Crystal & Space group & System & Method & Remark & Theoretical E_g [eV] & measured \\
\hline
hexagonal MgMoN₂ & P6₃/mmc, hexagonal & +2% equibiaxial strain in (0001) & HSE06@PBE & - & 0.94 & - \\
rock-salt strontium monotelluride & Fm3̄m, cubic & +1.6% equibiaxial strain in (001) & HSE06@PBE & - & 2.46 & unstrained SrTe (Fm-3m): smallest direct gap = 3.6 eV (optical spectroscopy) \\
rhombohedral MoTiC₂ & R3̄m, rhombohedral & - & SCAN & - & 0.00 & - \\
face-centered cubic platinum & - & under 5 GPa & PBEsol & - & 0.00 & Pt (Fm-3m) at ambient pressure: band gap = 0 eV (a metal, no gap) \\
α-germanium(II) telluride & - & under 1 GPa & r2SCAN & - & 0.52 & GeTe (R3m) at ambient pressure: optical gap = 0.8 eV (crystalline, approximate absorption edge, probably Burstein-shifted above the true gap) \\
rock-salt magnesium selenide & Fm3̄m, cubic & - & LDA & - & 1.67 & MgSe (zincblende, F-43m): band gap = 4.0 eV \\
GaBP2 & P3m1 & - & HSE06@PBE & - & 1.02 & - \\
hexagonal AgCuAl₂ & P6̄m2, hexagonal & - & PBEsol & - & 0.00 & - \\
cubic Sr₄TeO₃ & Pm3̄m, cubic & - & HSE06@PBE & - & 3.54 & - \\
antifluorite dilithium selenide & - & - & PW91 & - & 3.32 & - \\
tetragonal HgZnTe₂ & P4̄m2, tetragonal & - & PBEsol & doubtful: the gap is so narrow that the bands may be crossed or inverted & 0.05 & - \\
wurtzite cadmium monosulfide & P6₃mc, hexagonal & +1.5% equibiaxial strain in (0001) & PBE0@PBE & - & 2.78 & unstrained CdS (P63mc): band gap = 2.4 eV (295 K) \\
trigonal SrAlGeH & P3m1, trigonal & - & revPBE & - & 0.72 & - \\
trigonal InGaN₂ & P3m1, trigonal & -3% equibiaxial strain in (0001) & HSE06@PBE & - & 1.34 & In0.5Ga0.5N (alloy, wurtzite, P63mc): band gap = 1.75 eV (film, 295 K, optical absorption) \\
nitratine (nitrate of soda) & - & under 2.5 GPa & r2SCAN & - & 3.60 & - \\
InAlN2 & R3m & +1% biaxial strain in the (0001) plane & PBE0@PBE & - & 2.53 & Al0.5In0.5N (alloy, wurtzite, P63mc): optical gap = 2.56 eV (film, sputtered on sapphire, degenerate n-type 10^20-10^21 cm-3, Burstein-Moss shifted) \\
cubic caesium potassium antimonide & Fm3̄m, cubic & under 4.5 GPa & HSE06 & - & 1.94 & CsK2Sb (cubic, Fm-3m): band gap = 1.0 eV (p-type photocathode) \\
tetragonal HfCo₂Si₂ & I4/mmm, tetragonal & - & LDA & - & 0.00 & - \\
bcc elemental potassium & - & +2% strain along the [110] axis, no transverse cell relaxation & PBE & - & 0.00 & unstrained K (bcc, Im-3m): band gap = 0 eV (a metal, no gap) \\
cubic dimagnesium germanide & - & lattice parameters set to Mg₂Si values & PW91 & - & 0.16 & unstrained Mg2Ge (antifluorite, Fm-3m): band gap = 0.54 eV (298 K) \\
GaAl2NP2 & P3m1 & -0.75% biaxial strain in the (0001) plane & PBE0 & - & 1.56 & - \\
tetragonal InAl₃P₂As₂ & P4̄m2, tetragonal & - & PBE0 & - & 2.73 & - \\
hexagonal La2O3 & P-3m1 & at 2 GPa & HSE06@PBE & - & 5.70 & La2O3 (P-3m1) at ambient pressure: band gap = 6.0 eV \\
CaCd2P2 & P-3m1 & +2.4% biaxial strain in the (0001) plane & GW (G₀W₀@PBE) & - & 1.05 & unstrained CaCd2P2 (P-3m1): band gap = 1.58 eV (powder, photoluminescence) \\